Simulation summary

r2SCAN meta-GGA predicts that NaTl-type LiZn has an average DOS within approximately ±0.2 eV of the Fermi level of 0.292 states/eV per atom, an average Fermi velocity of 10.66 10⁵ m/s, a Drude plasma energy ħω_p averaged over directions of 8.084 eV and a mean ρ0 × λ over crystal directions of 8.449 10⁻¹⁶ Ω m².

rigid-ion Morse (force field) gives ZnAl2O4 spinel in Fd-3m (at 12 GPa) an atomic volume of 9 A^3/atom. In experiments on ZnAl2O4 (Fd-3m) at ambient pressure, the volume is 9.44 Å³/atom (diffraction).

Vashishta (force field) gives zinc-blende InP in F-43m (-1% biaxial strain in the (111) plane) a strain energy per atom of 2.127 meV/atom and a direction-averaged in-plane stress σip (positive for tension) of -1.367 GPa.

DFT (PBEsol) gives ω-titanium (uniaxially strained by +0.5% along [1-100]) a unit cell dimension a of 4.530 Å, a lattice constant c of 2.797 Å, a theoretical density of 4.814 g/cm3, a mean nearest-neighbour (NN) spacing of 2.669 Å, a smallest first-neighbour distance of titanium of 2.605 Å and a maximum first-shell bond length around titanium of 2.969 Å. Measurements on unstrained Ti (α (hcp), P63/mmc) find a density of 4.508 g/cm³ (298 K). Measurements on unstrained Ti (ω, P6/mmm) find a = 4.63, c = 2.81 Å.